DFT results

r2SCAN+rVV10 gives HoP (space group Fm-3m) a shear modulus of 69 GPa and a Young's modulus of 167 GPa.
r2SCAN+rVV10 gives CoNbO4 (space group I41md) a shear modulus of 109 GPa and a Young's modulus of 285 GPa.
r2SCAN+rVV10 gives Rh4SnSb3 (space group Pm) a shear modulus of 66 GPa and a Young's modulus of 172 GPa.
DFT (r2SCAN) predicts that Hg3 Pd2 Tm3 (space group P-62m, hexagonal) has a shear modulus of 30 GPa and a Young's modulus of 81 GPa.
DFT (r2SCAN) gives Ba2 Lu1 O4 (space group I4/mmm, tetragonal) a shear modulus of 47 GPa and a Young's modulus of 121 GPa.
DFT (r2SCAN) gives As1 Ba2 Pd8 (space group Amm2, orthorhombic) a shear modulus of 35 GPa and a Young's modulus of 93 GPa.
DFT (r2SCAN) predicts that La5 Te3 (space group Pnma, orthorhombic) has a shear modulus of 22 GPa and a Young's modulus of 57 GPa.
r2SCAN+rVV10 predicts that Sr3IrO6 (space group P21/c) has a shear modulus of 49 GPa and a Young's modulus of 129 GPa.
DFT (r2SCAN) gives Heusler Cu2MnSn a shear modulus of 31 GPa and a Young's modulus of 84 GPa.
DFT (r2SCAN) predicts that indium orthovanadate (space group P-1, triclinic) has a shear modulus of 40 GPa and a Young's modulus of 105 GPa.
r2SCAN+rVV10 predicts that Se3 Tb4 Tl1 (space group I4/mmm, tetragonal) has a shear modulus of 46 GPa and a Young's modulus of 115 GPa.
r2SCAN+U gives Ba2 Fe4 Nd2 O11 (space group Cmmm, orthorhombic) a shear modulus of 84 GPa and a Young's modulus of 214 GPa.
DFT (r2SCAN) predicts that Cu3 Nb1 (space group Pmmn, orthorhombic) has a shear modulus of 59 GPa and a Young's modulus of 160 GPa.
r2SCAN+U gives Pt2AlCrO8 (space group Immm) a shear modulus of 107 GPa and a Young's modulus of 279 GPa.
DFT (r2SCAN) gives CsZn4As3 (space group P4/mmm) a shear modulus of 24 GPa and a Young's modulus of 59 GPa.
r2SCAN+rVV10 predicts that tetradecafluoropentacene (space group C2/m, monoclinic) has a shear modulus of 8 GPa and a Young's modulus of 21 GPa.
r2SCAN+U+rVV10 predicts that Cu1 O8 P2 V1 (space group P-1, triclinic) has a shear modulus of 56 GPa and a Young's modulus of 139 GPa.
DFT (r2SCAN) gives Bi1 La3 O7 (space group Cmcm, orthorhombic) a shear modulus of 65 GPa and a Young's modulus of 167 GPa.
DFT (r2SCAN) predicts that HfTaC2 (space group R-3m) has a shear modulus of 223 GPa and a Young's modulus of 532 GPa. As measured, HfTaC2 (alloy, Fm-3m) has a Young's modulus of 559.3 GPa.
r2SCAN+U gives NaMnSi2O6 pyroxene a shear modulus of 70 GPa and a Young's modulus of 177 GPa.
DFT (r2SCAN) gives Cu1 Na1 Te1 (space group P63/mmc, hexagonal) a shear modulus of 20 GPa and a Young's modulus of 51 GPa.
DFT (r2SCAN) predicts that Co3In2O8 (space group C2/m) has a shear modulus of 76 GPa and a Young's modulus of 203 GPa.
DFT (r2SCAN) gives Pb5Cu10Hg3Zn2S20 (space group C2) a shear modulus of 22 GPa and a Young's modulus of 59 GPa.
DFT (r2SCAN) predicts that Cu3 Ni7 (space group C2/m, monoclinic) has a shear modulus of 86 GPa and a Young's modulus of 227 GPa.
DFT (r2SCAN) gives Fe7 Nb2 Ta4 (space group R-3m, rhombohedral) a shear modulus of 99 GPa and a Young's modulus of 253 GPa.
r2SCAN+rVV10 gives In3AsSe3 (space group Cm) a shear modulus of 17 GPa and a Young's modulus of 43 GPa.
r2SCAN+rVV10 gives Ba3 In2 Sn3 (space group Cmcm, orthorhombic) a shear modulus of 21 GPa and a Young's modulus of 53 GPa.
DFT (r2SCAN) predicts that defect stannite zinc selenogallate (space group I-42m, tetragonal) has a shear modulus of 28 GPa and a Young's modulus of 69 GPa.
DFT (r2SCAN) gives Be2 Hf1 (space group P6/mmm, hexagonal) a shear modulus of 111 GPa and a Young's modulus of 260 GPa.
DFT (r2SCAN) predicts that TbRuCu (space group Imma) has a shear modulus of 47 GPa and a Young's modulus of 127 GPa.
DFT (PBEsol) predicts that C2 Zr3 (space group R-3m, rhombohedral) has a shear modulus of 80 GPa and a Young's modulus of 204 GPa.
r2SCAN+rVV10 predicts that Cu2CdSiS4 (space group Pmn21) has a shear modulus of 30 GPa and a Young's modulus of 81 GPa.